Simulation summary

formula & space group & method & volume [Å³ per atom] & experimental value \\
\hline
triclinic C20H19F & P-1 & r2SCAN+rVV10 & 8.5 & volume = 9.25 Å³/atom (296 K, diffraction) \\